Simulation summary

AgNCO (space group P2<sub>1</sub>/m), As replacing Ag, substitution level 1/8 by r2SCAN+rVV10 -> total spin moment per cell 2 Bohr magnetons, highest spin magnetic moment among all atomic sites 0.608 Bohr magnetons
Cs<sub>3</sub>Rb<sub>3</sub>Bi<sub>2</sub> intermetallic (space group P3m1), (11-20) face, 12.9 Å slab by HSE06 -> calculated smallest valence-to-conduction band gap at the same k-point 0.363 eV
AgHgSBr (space group Pmma) by HISS+SOC -> calculated largest gap near E<sub>F</sub> 3.084 eV, calculated HOMO-LUMO gap 3.084 eV
In<sub>7</sub>P<sub>2</sub>Sb<sub>5</sub> (space group Cm), neutral In vacancy (site 7 of 7), simulation box of 42 atoms by HISS (remark: doubtful: a hybrid seldom loses a moment, so this one has probably kept a false state from its start) -> calculated HOMO-LUMO gap 0.000 eV, total spin moment per cell 0.000 Bohr magnetons, highest spin magnetic moment among all atomic sites 0.589 Bohr magnetons
La<sub>5</sub>CoSn intermetallic (space group P4/mmm), neutral Sn on the Co site, simulation box of 28 atoms by PBEsol -> D(E) averaged from about 0.4 eV below to about 0.4 eV above E<sub>F</sub> 1.062 states/eV per atom
ScInO3 (space group R3), neutral In vacancy (site 2 of 2), 40-atom cell by AM05 -> total spin moment per cell 3 Bohr magnetons, highest spin magnetic moment among all atomic sites 0.558 Bohr magnetons
yttrium iridium gallium silicide (Y<sub>2</sub>Ir<sub>3</sub>GaSi<sub>4</sub>) (space group P-4m2), Al replacing Ga, substitution level 1/4 by LDA -> D(E) averaged from about 0.4 eV below to about 0.4 eV above E<sub>F</sub> 0.477 states/eV per atom
Hf3VTe8 (space group R-3m), sheet, 1 layer by r2SCAN+D3(BJ) -> D(E) averaged from about 0.2 eV below to about 0.2 eV above E<sub>F</sub> 0.376 states/eV per atom, degree of spin polarisation around E<sub>F</sub> 66.23 %
gold tin antimonide (Au<sub>2</sub>SnSb) (space group R3m), (11-20) face, 6.2 Å slab by vdW-DF-cx (remark: doubtful: it includes the strain energy of another functional's geometry) -> surface energy σ 0.79 J/m²
Sc5SiS4 (space group I4/m) by MACE-MPA-0 (machine-learned potential) -> modulus of rigidity (Hill average) 63.61 GPa, modulus of elasticity (Hill average) 154.5 GPa, elastic constant C<sub>11</sub> 204.6 GPa, elastic constant C<sub>12</sub> 40.36 GPa, elastic constant C<sub>13</sub> 21.34 GPa, elastic constant C<sub>33</sub> 235.8 GPa
tungsten titanium molybdenum telluride (W<sub>2</sub>TiMoTe<sub>8</sub>) (space group P1), neutral Te on the W site, simulation box of 24 atoms by rVV10 -> D(E) averaged from about 0.4 eV below to about 0.4 eV above E<sub>F</sub> 0.654 states/eV per atom
Sc<sub>8</sub>GeAs<sub>5</sub> (space group I-4), Sb replacing As (site 1 of 2), substitution level 1/10 by MACE-MPA-0 (machine-learned potential) -> substitution energy 1.04 eV
Cd2HgTe3 (space group Pmn21), (100) surface, 4.6 Å film by HISS (remark: doubtful: it includes the strain energy of another functional's geometry) -> surface energy σ 0.19 J/m²
Ba2LaRuO6 (space group P-1) by LDA (remark: not the ground state; doubtful: the moment doesn't fit the electron count, so bands are partly filled on this k-mesh) -> highest spin magnetic moment among all atomic sites 1.658 Bohr magnetons [experimental value: ordered moment = 1.96 μB (powder, for Ru, neutron diffraction)]
wurtzite-derived Mg<sub>2</sub>SbN<sub>3</sub> (space group Cmc2<sub>1</sub>), (110) face, 15.4 Å slab by PBEsol+D3(BJ) -> E<sub>vac</sub> − E<sub>VBM</sub> 5.31 eV
LaCdInGaAl<sub>4</sub> (space group P4mm) by WC (remark: doubtful: it includes the strain energy of another functional's geometry) -> E<sub>f</sub> -0.16 eV per atom
yttrium scandium indium nitride (Y<sub>2</sub>ScInN<sub>4</sub>) (space group Pmm2), (110) face, 8.4 Å slab by HSE06 -> conduction band minimum below the vacuum level 2.59 eV
HfTaC2 (space group R-3m), Nb substituting for Ta, 1 in 7 by r2SCAN -> substitution energy 0.13 eV
BaBiSb (space group C2/c) by SOGGA -> D(E) averaged from about 0.4 eV below to about 0.4 eV above E<sub>F</sub> 0.510 states/eV per atom, energy of mixing ΔE<sub>mix</sub> (reference states: BaBi<sub>2</sub> and BaSb<sub>2</sub>, both in space group Fd-3m) 4.910 meV per atom
Ru<sub>2</sub>Cl<sub>5</sub>Br (space group Amm2), Se replacing Cl (site 1 of 3), substitution level 1/20 by rVV10 -> substitution energy 0.92 eV
rock-salt BaO (space group Fm-3m), Ge replacing O, substitution level 1/27 by SevenNet-l3i5 (machine-learned potential) -> substitution energy 6.86 eV
BaMg<sub>3</sub>La<sub>2</sub> intermetallic (space group P4/mmm), (101) face, 11.4 Å slab by r2SCAN+D3(BJ) (remark: doubtful: it includes the strain energy of another functional's geometry) -> surface energy σ 0.89 J/m²
titanium tungsten aluminum carbide (Ti<sub>3</sub>WAl<sub>2</sub>C<sub>2</sub>) (space group P3m1), neutral C vacancy (next to 6 Ti), simulation box of 32 atoms by r2SCAN+SOC -> D(E) averaged from about 0.4 eV below to about 0.4 eV above E<sub>F</sub> 0.465 states/eV per atom
gurimite (Ba<sub>3</sub>V<sub>2</sub>O<sub>8</sub>), Zr replacing vanadium, substitution level 1/4 by DD-r2SCANH (remark: doubtful) -> calculated largest gap near E<sub>F</sub> 3.084 eV [experimental value: undoped Ba3V2O8 (R-3m): band gap = 3.57 eV (powder, UV-vis diffuse reflectance)]
PbCd<sub>4</sub>S<sub>3</sub>Se<sub>2</sub> (space group C2/m), Mn replacing Cd (next to 3 S and 3 Se), substitution level 1/12 by PET-OMat-S (machine-learned potential) -> substitution energy 0.20 eV
Sr<sub>2</sub>Ca<sub>2</sub>MgIn<sub>3</sub> intermetallic (space group R3m) by PBEsol+D3(BJ) (remark: doubtful: it includes the strain energy of another functional's geometry) -> energy of mixing ΔE<sub>mix</sub> (reference states: Sr<sub>4</sub>MgIn<sub>3</sub> and Ca<sub>4</sub>MgIn<sub>3</sub>, both in space group R-3m) 7.618 meV per atom
Mo2SeTe3 (space group P2/m), sheet, 2 layers by HSE06 -> electron effective mass 0.61 m_0
BaRhCu<sub>2</sub> intermetallic (space group R-3m) by SCAN+rVV10 -> D(E) averaged from about 0.2 eV below to about 0.2 eV above E<sub>F</sub> 0.489 states/eV per atom, average Fermi velocity 4.973 10⁵ m/s
CsSrTeF (space group P4/nmm) by PBEsol -> directional harmonic mean hole mass ⟨1/m<sub>h</sub>*⟩⁻¹ 1.026 m_0, modulus of rigidity (Hill average) 8.93 GPa, modulus of elasticity (Hill average) 24.19 GPa, elastic constant C<sub>11</sub> 34.53 GPa, elastic constant C<sub>12</sub> 24.47 GPa, elastic constant C<sub>13</sub> 18.97 GPa
U2N3 (space group P-3m1), (0001) surface, 5.7 Å film by r2SCAN -> net spin moment 0.60 Bohr magnetons per atom
LaNiO<sub>6</sub>At (space group P312), neutral interstitial O, vs. pure elements, 27 atoms/cell by r2SCAN -> formation energy E<sub>f</sub> 1.65 eV
orthorhombic antiperovskite Ba<sub>3</sub>GeO, (100) face, 7.5 Å slab by SOGGA (remark: doubtful: the gap is so narrow that the bands may be crossed or inverted) -> calculated band gap 0.14 eV [experimental value: bulk Ba3GeO (orthorhombic inverse perovskite, Pnma): band gap = 0.58 eV (ceramic, 300 K, diffuse reflectance)]